Computed values

According to TPSS, ScNbO4 (P-4m2, #115) (on the lattice of YNbO4) has a calculated E_g of 1.8 eV. As measured, unstrained ScNbO4 (monoclinic wolframite-type, P2/c) has a band gap of 4.8 eV (powder, UV-vis diffuse reflectance).

According to r2SCAN-L, CsCl-type CoSi (Pm-3m) (-4.5% biaxial strain in the (001) plane, other dimensions held) has a calculated E_g of 0.0 eV.

According to TPSS, HfZr2PdNi3Sb4 (Pm, #6) has a calculated E_g of 0.0 eV.

At the optB88-vdW level, Pd7Ge (Fm-3m) (+1.2% biaxial strain in the (001) plane) shows a calculated E_g of 0.0 eV.

According to AM05, Y3AgO (P4/mbm, #127) has a calculated E_g of 0.0 eV.

According to DD-r2SCANH, K3AsP2 (C2/c, #15) (-0.8% uniaxial strain along [100]) has a calculated E_g of 1.4 eV.

At the r2SCAN level, an ultrathin sheet of WReSeS3 (-1% uniaxial strain along a shortest lattice vector) shows a calculated E_g of 0.0 eV.

At the LDA level, Zr4AsSe5 (C2/m, #12) (-1.2% biaxial strain in the (001) plane) shows a calculated E_g of 0.0 eV.

According to HSE06, Rh3Co2 (Cmmm, #65) has a calculated E_g of 0.0 eV.

At the HSE06 level, CrPt2In (P4/mmm, #123) (+2.4% biaxial strain in the (001) plane) shows a calculated E_g of 0.0 eV.

At the HSE06+D3(BJ) level, PdTe2Br6 (P-1) (at 6 GPa) shows a calculated E_g of 1.0 eV.

According to GW (G0W0@HSE06), Pb2Zn2SeTe3 (P-4m2, #115) (on the lattice of Cd2Zn2SeTe3) has a calculated E_g of 0.5 eV.

According to MS2, K4HgP2 (R-3m, #166) has a calculated E_g of 1.3 eV.

According to PBEsol, Ba3Au4In2 (C2/m, #12) (-1.6% uniaxial strain along [010]) has a calculated E_g of 0.0 eV.

At the PBEsol+DMFT level, LiCa2RuO6 (I4/m, #87) shows a calculated E_g of 0.0 eV.

At the PBEsol level, HfGe2SiO8 (Immm, #71) shows a calculated E_g of 2.2 eV.

According to PBEsol, SnGeSeTe (R3m, #160) (remark: doubtful: the cells may differ in a second way, such as a distortion that only some of them made, so their differences needn't come from the stated change) has a calculated E_g of 0.2 eV.

According to HSE12s, CoIn2TiO6 (R3, #146) (+2.25% biaxial strain in the (0001) plane) has a calculated E_g of 0.5 eV.

According to rVV10, C2N2Se (Cmce) (at 4 GPa) has a calculated E_g of 2.9 eV.

At the LDA level, MgSi2 (P4_2/mnm, #136) shows a calculated E_g of 0.0 eV.

According to PBEsol+D3(BJ), NaH (P6_3mc, #186) (on the lattice of AgH) has a calculated E_g of 3.9 eV.

According to r2SCAN, Mo8Cr (I4/mmm, #139) (+2% biaxial strain in the (001) plane, other dimensions held) has a calculated E_g of 0.0 eV.

According to PBEsol, CsAg2CdF5 (Immm, #71) has a calculated E_g of 1.1 eV.

According to r2SCAN, ordered ReSi0.5Ge0.5 (P2_1, #4) has a calculated E_g of 0.0 eV.